DFT results

Q: What does TPSS give for Al2NP (Pmn21) (+3% biaxial strain in the (001) plane)?
A: The mean atomic volume is 15 Å³/atom.

Q: What does DFT-PBEsol give for CsKH2 (R3m)?
A: The mean atomic volume is 26 Å³/atom.

Q: What does DFT-PBEsol give for Ga3 In1 N4 (Pmm2)?
A: The mean atomic volume is 12 Å³/atom.

Q: What does DFT-PBEsol give for ScCu3 (Fm-3m)?
A: The mean atomic volume is 14 Å³/atom.

Task: estimate the rev-vdW-DF2 result for AgCu2Al3 (P-3m1).
Answer: mean atomic volume 14 Å³/atom

Q: What does Hartree-Fock+SOC give for Ba1 O3 Pb2 (Immm)?
A: The mean atomic volume is 20 Å³/atom.

Q: What does TPSS give for Ge2 Sc1 Y1 (Amm2)?
A: The mean atomic volume is 21 Å³/atom.

Task: estimate the rVV10 result for Hf2 S4 Se1 Te3 Zr2 (Pm).
Answer: mean atomic volume 27 Å³/atom

Q: What does DFT-HSE06 give for Al1 B2 P3 (P3m1) (at 8 gigapascals)?
A: The mean atomic volume is 14 Å³/atom.

Q: What does DFT-PBEsol give for Al1 Ca6 O2 Pb1 (Fm-3m)?
A: The mean atomic volume is 22 Å³/atom.

Q: What does rMS-RPBEl give for Al2 As2 In1 N1 (P3m1) (biaxially strained by -1.5% in the (0001) plane)?
A: The mean atomic volume is 20 Å³/atom.

Q: What does DFT-PBEsol give for Ag1 Ni1 Ti4 (Cmmm)?
A: The mean atomic volume is 15 Å³/atom.

Task: estimate the DFT-PBEsol result for Au2 Nb3 Ta5 (Amm2).
Answer: mean atomic volume 17 Å³/atom

Q: What does PET-OMat-S (machine-learned potential) give for As4 Ir1 Ni1 Ru2 Sr2 (C222) (biaxially strained by -1.2% in the (010) plane)?
A: The mean atomic volume is 20 Å³/atom.

Q: What does GFN1-xTB (tight binding) give for Al2 In1 P3 (I-4m2) (at 2 gigapascals)?
A: The mean atomic volume is 22 Å³/atom.

Q: What does PBEsol+D3(BJ) give for Mg3 N2 (P6_3/mmc)?
A: The mean atomic volume is 12 Å³/atom.

Q: What does MACE-MPA-0 (machine-learned potential) give for S3 Se2 Sn5 (Immm)?
A: The mean atomic volume is 26 Å³/atom.

Task: estimate the AM05 result for Cd3 Cl1 I2 P1 (Pm).
Answer: mean atomic volume 35 Å³/atom

Task: estimate the DFT-HSE06 result for Ag1 Cs1 Po1 (P4/nmm).
Answer: mean atomic volume 39 Å³/atom

Task: estimate the DFT-r2SCAN result for Al3 As1 P1 Sb1 (P3m1).
Answer: mean atomic volume 24 Å³/atom

Task: estimate the MACE-MPA-0+D3(BJ) (machine-learned potential) result for N4 Sn1 Y2 Zn1 (Pm).
Answer: mean atomic volume 16 Å³/atom

Q: What does DFT-PBEsol give for Mo4 Nb1 Ru1 (Cmm2)?
A: The mean atomic volume is 15 Å³/atom.

Task: estimate the DFT-PBEsol result for Sb3AlN3P (P3m1) (remark: doubtful: two programs disagree under PBEsol).
Answer: mean atomic volume 19 Å³/atom

Task: estimate the SG4 result for B2 CoGa (Pm-3m) (at 3 gigapascals).
Answer: mean atomic volume 11 Å³/atom
When CoGa (Pm-3m) at ambient pressure is measured, the volume is 11.92 Å³/atom (diffraction).